Computed values

Within PBE, EuAl₂Ga₂ [I4/mmm, #139] is found to have a net magnetic moment of 1.40 μB/atom. When EuAl2Ga2 (I4/mmm) is measured, the saturation moment per atom is 1.4 μB (tetragonal ordered BaAl4-type, Al on 4d and Ga on 4e, single crystal, 1.8 K, magnetisation isotherms up to 7 T).
the (010) HfTiVN₃ surface [Imm2, #44] (d_slab = 4.4 Å) was studied in r2SCAN (remark: doubtful), where its net magnetic moment equals 0.19 μB/atom.
Within LDA, the (100) CaCo₂P₂ surface [I4/mmm, #139] (d_slab = 3.8 Å) is found to have a net magnetic moment of 0.00 μB/atom.
Within PBEsol, the (110) Co₃Pd₂ surface [I4/mmm, #139] (d_slab = 7.4 Å) is found to have a net magnetic moment of 1.24 μB/atom.
Within PBE, the (0001) surface of Fe2O3 [R-3c] (6.6 Å film) is found to have a net magnetic moment of 0.93 μB/atom.
Within LDA (VWN), CoH [Fm-3m] is found to have a net magnetic moment of 0.55 μB/atom.
Within PBE+D3(BJ), an isolated sheet of vanadium diselenide [P-3m1, #164] (1-layer slab) (remark: not the ground state) is found to have a net magnetic moment of 0.19 μB/atom.
The (110) surface of GdLi [Pm-3m] (5.2 Å film) was studied in PBEsol, where its net magnetic moment equals 3.80 μB/atom.
A (001) film of FeCo2 (about 8 Å thick ({0001} on the underlying hexagonal axes), with Ru for the outermost Fe) was studied in optB88-vdW, where its net magnetic moment equals 1.44 μB/atom.
The (111) surface of Ni [Fm-3m] (10.0 Å film) was studied in PBEsol, where its net magnetic moment equals 0.65 μB/atom.
IrNiCu [P3m1, #156] was studied in PBE, where its net magnetic moment equals 0.23 μB/atom.
Within PBE, KFe₂As₂ [I4/mmm, #139] is found to have a net magnetic moment of 0.31 μB/atom.